Calculated properties

r2SCAN meta-GGA gives BiGaO3 [#8] a computed energy gap of 2.67 eV.
DFT-LDA gives Ge2PbSn3 [#119] a computed energy gap of 0.00 eV.
DFT-LDA predicts that O6PtSr2Ti [#87] has a computed energy gap of 1.07 eV.
MS-B86bl gives AlBN2 [#8] (+1.5% biaxial strain in the (001) plane, other dimensions held) a computed energy gap of 3.28 eV.
DFT (PBEsol) predicts that Al3Ca2Zn [#166] has a computed energy gap of 0.00 eV.
DFT-LDA gives half-Heusler GeIrTa (+1% biaxial strain in the (110) plane) a computed energy gap of 0.92 eV. When unstrained GeIrTa (cubic half-Heusler (LiAlSi-type), F-43m) is measured, the band gap is 1.64 eV (ceramic, 300 K, UV-vis diffuse reflectance).
HSE12s gives Hf6NiSb2 [P-62m] a computed energy gap of 0.00 eV.
r²SCAN+D3(BJ)+SOC predicts that PtScZn [#63] has a computed energy gap of 0.00 eV.
r²SCAN-L predicts that BrErS [#59] has a computed energy gap of 0.71 eV.
RS-DDH predicts that CsCaI3 (cesium calcium iodide) [#63] has a computed energy gap of 5.70 eV.
HSE06 hybrid DFT gives CoV4Zn [#123] a computed energy gap of 0.00 eV.
HSE06 hybrid DFT gives Al2FeMn [#225] a computed energy gap of 0.00 eV.
r²SCAN+rVV10 predicts that 1T-tin disulfide has a computed energy gap of 1.74 eV. In the lab, it shows a band gap of 2.21 eV (CdI2 type, indirect, optical absorption).
evGW0@PBEsol gives NaNbF6 (sodium hexafluoroniobate) [#225] (on the lattice of InNbF6) a computed energy gap of 11.58 eV.
DFT (PBEsol) predicts that K6Zn3O [C2/m] has a computed energy gap of 0.00 eV.
HSE06 hybrid DFT gives BeTe4Zn3 [#121] (+1% biaxial strain in the (001) plane) a computed energy gap of 2.65 eV.
HSE06 hybrid DFT predicts that InGa2AlSb2As2 [Amm2] has a computed energy gap of 0.60 eV.
HSE06 hybrid DFT gives HfMn3Ti2V6 [#71] (-3.6% biaxial strain in the (001) plane) a computed energy gap of 0.00 eV.
HSE06 hybrid DFT gives Ti5Mo3 [Cmmm] a computed energy gap of 0.00 eV. In experiments on Ti0.625Mo0.375 (alloy, bcc, Im-3m), the band gap is 0 eV (a metal, no gap).
r2SCAN meta-GGA predicts that CoIrNi2Si6W2 [#42] has a computed energy gap of 0.00 eV.
HSE06 hybrid DFT gives HgMg3SeTe3 [#156] a computed energy gap of 1.40 eV.
BEEF-vdW gives Cu4PdSb [#216] (+1.12% shear strain between [001] and [110]) a computed energy gap of 0.00 eV.
DD-RSH-CAM gives AgF3Mg [#148] a computed energy gap of 7.58 eV.
HSEsol gives Nb2ReZn [#123] a computed energy gap of 0.00 eV.